GaAl2N3 (space group I-4m2, No. 119) was studied in DFT-PBEsol, where its volume equals 10.8 Å³ per atom.
rock-salt CsBr (space group Fm-3m) was studied in DFT (r2SCAN), where its volume equals 49.0 Å³ per atom.
Within rev-vdW-DF2, Sc2GaN3 (space group I4/mmm, No. 139) (remark: doubtful) is found to have an electron effective mass of 0.26 electron masses.
Within DFT (LDA), Cd3Se2Te (space group P-3m1, No. 164) is found to have a formation energy of -0.37 eV per atom.
Within DFT-PBEsol, RuNi (space group R-3m, No. 166) is found to have a resistivity times mean free path, ρλ (in the basal plane) of 4.431 10⁻¹⁶ Ω m² and a resistivity times mean free path, ρλ (along c) of 4.973 10⁻¹⁶ Ω m².
C14 SrMg2 was studied in PET-OMAD-S (machine-learned potential), where its elastic constant C44 equals 11.61 GPa, its Poisson's ratio (Hill average) equals 0.280, its longitudinal speed of sound in a polycrystal equals 4.081 km/s, its transverse speed of sound in a polycrystal equals 2.257 km/s and its elastic Debye temperature equals 239.9 K.
Within DFT (r2SCAN), TiWGe (space group R3m, No. 160) is found to have a density of 10.54 g/cm³, a mean distance to the nearest neighbour of 2.755 Å, a lattice constant a of 2.845 Å, a lattice constant c of 20.52 Å and a mean distance from the Ge site to its 6 nearest neighbours of 2.756 Å.
Within PET-OMat-S+D3(BJ) (machine-learned potential), brucite MgH2O2 (space group P-3m1) (+2% biaxial strain in the (0001) plane) is found to have a volume of 8.2 Å³ per atom. As measured, unstrained MgH2O2 (P-3m1) has a volume of 8.20 Å³/atom (diffraction).
In4P3As (space group P-4m2, No. 115) was studied in DFT-PBEsol, where its formation energy equals -0.20 eV per atom.
VTaSi2 (space group P-6m2) was studied in DFT-PBEsol, where its resistivity times mean free path, ρλ (along c) equals 10.05 10⁻¹⁶ Ω m².
Within DFT-PBE, Al2SbP (space group P-4m2, No. 115) (remark: doubtful: it includes the strain energy of another functional's geometry) is found to have an energy of mixing from AlP and AlSb in the F-43m structure of 74.36 meV/atom.
Within DFT-PBE, antifluorite Li2S (space group Fm-3m) (+1.5% shear strain between [110] and [001]) is found to have a lowest optical phonon at the zone centre (negative if imaginary) of 312.8 cm⁻¹.
MoVC2 (space group P-3m1, No. 164) was studied in DFT-PBEsol, where its formation energy equals -0.14 eV per atom.
Within DFT (LDA), half-Heusler MgCuBi is found to have a density of states within about 0.2 eV of the Fermi level of 0.185 states/eV per atom and a mean Fermi velocity of 7.962 10⁵ m/s.
L12 Pd3Pt was studied in rSCAN (remark: doubtful: the average over energy may be far from the value at the Fermi level itself, and can even change the other way), where its density of states within about 0.4 eV of the Fermi level equals 1.536 states/eV per atom.
hexagonal La2O3 (space group P-3m1) was studied in LAK, where its electron effective mass equals 1.31 electron masses.
LiBC (lithium borocarbide) (space group P6_3/mmc, No. 194) (+1% uniaxial strain along [1-100]) was studied in DFT-PBEsol, where its longitudinal speed of sound in a polycrystal equals 12.34 km/s, its transverse speed of sound in a polycrystal equals 7.870 km/s and its elastic Debye temperature equals 1311 K.
Within DFT-PBEsol, scheelite-type zirconium orthosilicate (remark: without LO-TO splitting) is found to have a highest zone-center phonon of 875 cm⁻¹. As measured, it has a highest zone-centre phonon of 887 cm⁻¹ (298 K, Raman).
TiVSi2 (space group P4/mmm) was studied in DFT-PBE, where its density of states within about 0.2 eV of the Fermi level equals 0.750 states/eV per atom and its mean Fermi velocity equals 2.829 10⁵ m/s.
NbMoN (space group P3m1, No. 156) was studied in WC, where its density of states within about 0.2 eV of the Fermi level equals 0.619 states/eV per atom and its mean Fermi velocity equals 5.467 10⁵ m/s.
SnPbTe2 (space group P4/mmm) was studied in DFT (LDA) (remark: doubtful: it includes the strain energy of another functional's geometry), where its energy of mixing from PbTe and SnTe in the Fm-3m structure equals 6.563 meV/atom.
GaBP2 (space group P3m1) (+2% biaxial strain in the (0001) plane) was studied in DFT-PBEsol, where its bulk modulus equals 98 GPa.
SnCu (space group P6_3/mmc, No. 194) (on the lattice of AlCu) was studied in DFT (r2SCAN), where its density of states within about 0.2 eV of the Fermi level equals 0.415 states/eV per atom, its mean Fermi velocity equals 9.410 10⁵ m/s, its Drude plasma energy (mean over directions) equals 10.62 eV, its Drude plasma energy (in the basal plane) equals 11.70 eV, its Drude plasma energy (along c) equals 8.008 eV and its resistivity times mean free path, ρλ (mean over directions) equals 5.798 10⁻¹⁶ Ω m².
CdZnTe2 (space group R3m, No. 160) was studied in DFT-PBEsol, where its lattice constant a equals 4.433 Å, its lattice constant c equals 21.87 Å, its density equals 5.796 g/cm³ and its mean distance to the nearest neighbour equals 2.677 Å.